Calculated properties

formula  space group  system  theory  remark  mean atomic volume [A^3/atom]  experiment
AlAuSe2  P2/c  -  r2SCAN  -  22  -
Nb3ZrC2N2  Pmmm  -  r2SCAN  -  11  -
ordered MgSe0.5Te0.5  R-3m  -  r2SCAN  -  23  -
Ga3AlIn2As4Sb2  Cm  -  LDA  -  26  -
SnSrSe2  Cm  -  LDA  -  28  -
Ga2SiS  I-42d  -  HSE06  -  22  -
hafnium silicate (HfSiO4)  I41/amd  -  WC  -  11  volume = 10.73 Å³/atom (diffraction)
MnGe  P213  at 10 GPa  CHGNet 0.3.0 (machine-learned potential)  -  12  -
ordered Ga0.2Sc0.8N  I-4  -  HSE06  -  14  -
BeHgS2  P-4m2  -1.5% uniaxial strain along [001]  vdW-DF3-opt2  -  19  -
La3Tl3S3TeSe2  Cm  -  MACE-MPA-0 (machine-learned potential)  -  32  -
LaCoCd5  P4/mmm  -  r2SCAN  doubtful: the run may have ended in a false, metastable or unconverged electronic or spin state  24  -
YGeNO2  Imma  -  MACE-MPA-0+D3(BJ) (machine-learned potential)  -  11  -
silica (SiO2)  Pnma  -  r2SCAN  -  12  SiO2 (P3221): volume = 12.54 Å³/atom (diffraction)
BaTaBiO6  P312  -  HSE06  -  17  -
h-Al2Ti  -  under biaxial strain of -2% in the (100) plane  r2SCAN+D3(BJ)-ATM  -  15  unstrained Al2Ti (Cmmm): volume = 16.09 Å³/atom (diffraction)
Ca2PdNiZn  Imm2  -  vdW-DF3-opt1  -  19  -
Al4PdNiRu4  Amm2  -1.5% strain applied along the [001] axis  r2SCAN  -  13  -
Sn3CSi2  Imm2  -  r2SCAN+rVV10  -  24  -
GaTlO2Cl2  C2/c  -  HSE06+D3(BJ)  -  18  -
Ru6Hf2B  Fm-3m  -  r2SCAN+SOC  -  14  -
CuO  P42/mmc  +1.2% uniaxial strain along [001]  PET-MAD-S 1.6 (machine-learned potential)  -  11  unstrained CuO (C2/c): volume = 10.13 Å³/atom (diffraction)
rhombohedral barium bismuthate  -  -  r2SCAN  -  17  volume = 16.52 Å³/atom (diffraction)
ordered AlP0.75Sb0.25  R3m  -  GFN1-xTB (tight binding)  -  22  -
ZnIr2Y3  P4/mmm  -  LDA  -  20  -
ZnLiRbSe2  I-4m2  -  r2SCAN  -  24  -
lithium oxide (Li2O)  Pnma  +1.6% strain applied along the [100] axis  LDA  -  8  unstrained Li2O (Fm-3m): volume = 8.18 Å³/atom (diffraction)
Zn2CdTe3  P3m1  pressurized to 1.5 GPa  r2SCAN+rVV10  -  29  -
Cs2Sn2O3  R-3m  -  r2SCAN0  -  26  Cs2Sn2O3 (Pnma): volume = 26.63 Å³/atom (diffraction)
Hg2AgBS4  Pmn21  -  HSE06  -  21  -
AlBN2  Pm  -  rVV10  -  10  -
GaYO2S  P4mm  -  r2SCAN  -  15  -